We ran SevenNet-l3i5 (machine-learned potential) on Zr6CP5 (space group No. 12) and found that its volume is 18 Å³/atom.
We ran PBEsol on cubic perovskite barium zirconate ([111] axis strained uniaxially by -1.2%) and found that its volume is 15 Å³/atom. In experiments on unstrained BaZrO3 (Pm-3m), the volume is 14.73 Å³/atom (diffraction).
We ran PET-MAD-S 1.6 (machine-learned potential) on rhombohedral perovskite potassium niobate and found that its volume is 13 Å³/atom. In the lab, KNbO3 (P4mm) shows a volume of 12.98 Å³/atom (diffraction).
We ran LDA on ordered Sn0.5Ge0.25Si0.25 (space group No. 25) ((001) biaxial strain, ε = -2%) and found that its volume is 26 Å³/atom.
When Ti2Nb3VN6 (space group P3m1) (+1% biaxial strain in the (0001) plane) is calculated with PET-OMat-S (machine-learned potential), the volume is 10 Å³/atom.
We ran rVV10 on Ge2Ga2Te5 (space group P-3m1) (+2.4% biaxial strain in the (0001) plane) and found that its volume is 29 Å³/atom.
We ran PET-OMAD-S (machine-learned potential) on Tc2Al (space group I4/mmm) (-2.25% uniaxial strain along [001]) and found that its volume is 14 Å³/atom.
When ordered Al0.5In0.5 (space group No. 221) is calculated with PBE, the volume is 23 Å³/atom.
When ordered Sn0.375Si0.125Ge0.5 (space group No. 38) ([001] axis strained uniaxially by +0.8%) is calculated with GFN1-xTB (tight binding), the volume is 26 Å³/atom.
We ran MACE-MPA-0 (machine-learned potential) on Nb6ZnSn (space group No. 200) and found that its volume is 18 Å³/atom.
When ditantalum nitride (Ta2N) (space group No. 141) is calculated with PET-MAD-S 1.6 (machine-learned potential), the volume is 13 Å³/atom.
We ran EAM (force field) on niobium (Nb) (at 12 GPa) and found that its volume is 17 Å³/atom. In the lab, Nb (Im-3m) at ambient pressure shows a volume of 18.56 Å³/atom (diffraction).
We ran PET-OMat-S (machine-learned potential) on cubic lead hafnate (relaxed at 4 GPa from Pm-3m) and found that its volume is 14 Å³/atom. In experiments on PbHfO3 (Pbam) at ambient pressure, the volume is 14.12 Å³/atom (diffraction).
When Sn5Si7 (space group Cm) is calculated with PBEsol, the volume is 25 Å³/atom.
When ordered Si0.5Sn0.5 (space group No. 119) (at 4 GPa) is calculated with PET-OMAD-S (machine-learned potential), the volume is 20 Å³/atom.
We ran MACE-MPA-0 (machine-learned potential) on rutile (titanium dioxide) ([001] axis strained uniaxially by -2%) and found that its volume is 11 Å³/atom. Measurements on unstrained TiO2 (P42/mnm) find a volume of 10.40 Å³/atom (diffraction).
We ran r2SCAN on La2ScFeO6 (space group No. 148) (at 5 GPa) (remark: doubtful: the run may have ended in a false, metastable or unconverged electronic or spin state) and found that its volume is 12 Å³/atom.
We ran SevenNet-0 (machine-learned potential) on BaMnPAs (space group No. 139) and found that its volume is 23 Å³/atom.
When α-MnTe (space group P63/mmc) is calculated with PET-OMat-S (machine-learned potential) (remark: not the ground state), the volume is 23 Å³/atom. In the lab, it shows a volume of 24.89 Å³/atom (diffraction).
When ilmenite-type ZnSnO3 (space group R-3) is calculated with PBEsol, the volume is 11 Å³/atom.
We ran PBEsol on VNbCN (space group No. 156) ((0001) biaxial strain, ε = -3%) and found that its volume is 9 Å³/atom.
We ran PET-OMAD-S (machine-learned potential) on zincblende tin carbide and found that its volume is 16 Å³/atom.
When ordered Mg0.25Zn0.75O (space group No. 8) ((100) biaxial strain, ε = +1.2%) is calculated with MACE-MPA-0 (machine-learned potential), the volume is 12 Å³/atom.
We ran PET-OMat-S (machine-learned potential) on Pt2Al9 (space group No. 14) ((001) biaxial strain, ε = +0.75%) and found that its volume is 17 Å³/atom.